* FeSiB [Cmcm, orthorhombic]: r2SCAN largest local moment 2.49 μ_B, μ_0M_s 0.96 T, magnitude of the spin polarization at the Fermi level 28 %, energy advantage of parallel spin alignment over the best alternative arrangement 86 meV per magnetic atom
* TiV2O4 [Fd-3m, cubic]: r2SCAN+U+rVV10 shear modulus 66 GPa, E 178 GPa
* ZnO: AFQMC on cohesion (against r2SCAN) cohesive energy correction ΔE_coh from AFQMC 0.03 eV/atom
* KMgP [P63/mmc]: r2SCAN atomic volume 27.5 Å3/atom
* HfMnAl [Amm2, orthorhombic]: r2SCAN D_calc 8.71 g/cm³, formation energy with respect to competing phases 2 meV/atom, E_coh 4.81 eV/atom, D(EF) 0.61 per eV per atom
* anti-Ruddlesden–Popper Ba4As2O [I4/mmm], (101) surface: r2SCAN+rVV10 surface energy γ 0.57 J m⁻²
* ZrCo6Ge6 [P6/mmm, hexagonal]: r2SCAN atomic volume 12.9 Å3/atom; vs expt.: volume 13.32 Å³/atom (diffraction)
* LiVMoO6 [Cm, monoclinic]: an optimally tuned hybrid (PBE-based, with a spin-orbit correction) theoretical smallest vertical gap minus fundamental gap at the optimally tuned hybrid level 0.03 eV
* SrPd4Si [Pnma], (015) surface: r2SCAN workfunction 3.80 eV
* Ca2FeN2 [C2/m, monoclinic]: r2SCAN net magnetization 0.00 μB/atom
* SrReO4 [Pbcn, orthorhombic]: r2SCAN theoretical direct band gap 0.43 eV, theoretical Eg^SOC 0.33 eV
* MoMnAs2 [P21/m, monoclinic], (102) face: r2SCAN surface energy γ 1.01 J m⁻²
* scheelite ZrGeO4: G0W0 with the Bethe-Salpeter equation (from r2SCAN) (remark: estimated for the indirect exciton, with the direct one at 5.78 eV) theoretical G0W0+BSE optical gap 5.63 eV
* RbBaP3O9·3H2O [P-1, triclinic]: r2SCAN0 atomic volume 12.5 Å3/atom
* sigma-Ni2P2O7 [P21/c]: r2SCAN+U bulk modulus K 137 GPa
* Zr2Rh5Ga [P4/mmm, tetragonal], (113) face: r2SCAN surface energy γ 2.26 J m⁻²
* chalcopyrite CuAlSe2: HSE06 theoretical direct band gap 2.28 eV, D_calc 4.70 g/cm³, formation energy with respect to competing phases -77 meV/atom; vs expt.: band gap 2.6 eV, density 4.7 g/cm³ (chalcopyrite)
* MnCo3Ga2 [Cmmm, orthorhombic]: r2SCAN largest local moment 3.36 μ_B, μ_0M_s 0.00 T, magnitude of the spin polarization at the Fermi level 0.00 %, energy advantage of parallel spin alignment over the best alternative arrangement -28 meV per magnetic atom
* CaCu3Co4O12 [Im-3, cubic]: r2SCAN formation energy per atom -1.27 eV/atom
* CePd2Al2 [P4/nmm, tetragonal]: r2SCAN shear modulus 18 GPa, E 50 GPa
* LiH2AsO4 [Pna21, orthorhombic]: r2SCAN shear modulus 17 GPa, E 43 GPa
* La2ZnGa3 [Fmmm, orthorhombic]: r2SCAN shear modulus 47.8 GPa, E 117 GPa
* MnPO4 [Pnma]: PBEsol+DMFT at 600 K, paramagnetic maximum DMFT instantaneous local moment √⟨m_z²⟩ 4.00 μ_B, largest long-lived local moment of the paramagnet along a single axis from dynamical mean-field theory 3.93 μ_B, DMFT band gap in the paramagnetic phase 1.86 eV
* MgTi [Cmme, orthorhombic]: r2SCAN D_calc 3.08 g/cm³, formation energy with respect to competing phases 28 meV/atom, E_coh 3.17 eV/atom, D(EF) 0.50 per eV per atom